Computed values

DFT-LDA gives CdLiRbS2 (#119) a hole eff. mass (directional harmonic avg.) of 0.586 m_e. r2SCAN meta-GGA predicts that LiNO2 (#44) has a cell volume per atom of 9.9 Å^3/atom. r2SCAN meta-GGA predicts that AuY (#63) has an electron-phonon coupling constant λ of 0.385 and an electron mean free path at 300 K of 6.039 nm. vdW-DF-C09 predicts that GaRuMg (#47) ((100) in-plane biaxial strain of +1.6%) (remark: without LO-TO splitting) has an ω_max(Γ) of 311 cm^-1. HSE06 hybrid DFT gives SnZn2Te4 (#82) (remark: without LO-TO splitting) an ω_max(Γ) of 201 cm^-1. r2SCAN+rVV10 gives tantalum(V) oxide (#59) a cell volume per atom of 13.7 Å^3/atom. In experiments on Ta2O5 (Pmmm), the volume is 12.73 Å³/atom (diffraction). DSH predicts that Zn2STe (#122) has a theoretical band gap of 2.86 eV. Experimentally, ZnS0.5Te0.5 (alloy) has a band gap of 2.36 eV. r2SCAN meta-GGA gives GaIn2Cd3P3Se3 (#8) a hole eff. mass (directional harmonic avg.) of 0.191 m_e, a highest zone-center phonon frequency of the computed cell of 345.4 cm^-1 and a ΔE_mix vs. R3m CdInPSe and R3m CdGaPSe of -2.790 meV atom⁻¹. r2SCAN meta-GGA predicts that AlInSc2N4 (#10) has a cell volume per atom of 11.0 Å^3/atom. TPSS gives TiPtSi (F-43m) a cell volume per atom of 16.9 Å^3/atom. r2SCAN meta-GGA gives PtNiHf6 (#200) (remark: without LO-TO splitting) an ω_max(Γ) of 204 cm^-1. r2SCAN+D3(BJ) predicts that CaSc2O4 (Fd-3m) has an E_form of -3.72 eV atom⁻¹. HSE06 hybrid DFT gives CdCa2O3 (#71) a cell volume per atom of 13.6 Å^3/atom. r2SCAN meta-GGA predicts that Zr2TiN (#71) has a lowest optical phonon frequency at Γ (imaginary shown as negative) of 169.4 cm^-1. MACE-MPA-0 (machine-learned potential) predicts that Ca2IrH5 (I4mm) has a bulk modulus of 56 GPa. GGA-PBEsol gives RbO2Cl (Cmcm) (-1% biaxial strain in the (001) plane) a cell volume per atom of 19.7 Å^3/atom. r2SCAN meta-GGA predicts that Ti6SnSb2 (P-62m) has a unit cell dimension a of 7.202 Å, a unit-cell edge length c of 3.807 Å, a ρ_calc of 6.307 g/cm^3 and a mean nearest-neighbour distance of 2.749 Å. rMS-RPBEl predicts that Cu3Ta (#187) (remark: doubtful: it includes the strain energy of another functional's geometry) has an E_form of 0.18 eV atom⁻¹. GGA-PBEsol gives Ca6GeO8 (#225) an E_form of -2.83 eV atom⁻¹. GGA-PBEsol predicts that cubic diamond (carbon) has a lattice thermal conductivity at 300 K, averaged over x, y and z of 2353 W m⁻¹ K⁻¹ and an average κL at 300 K (isotopically pure) of 3247 W m⁻¹ K⁻¹. Measurements on it find a thermal conductivity of 19.5 W/(cm K) (diamond, 300 K). DFT-LDA predicts that Al5P3O3 (#25) has an E_form of -1.62 eV atom⁻¹. PET-MAD-S 1.6 (machine-learned potential) gives GaRhS (#31) (+2% strain along [010], no Poisson relaxation) a lowest optical phonon frequency at Γ (imaginary shown as negative) of 86.65 cm^-1. GGA-PBEsol gives Al3CuPtRu (#139) a bulk modulus of 183 GPa. HSE06 hybrid DFT predicts that NiPtAl2 (P4/mmm) (-0.8% uniaxial strain along [001]) (remark: without LO-TO splitting) has an ω_max(Γ) of 339 cm^-1.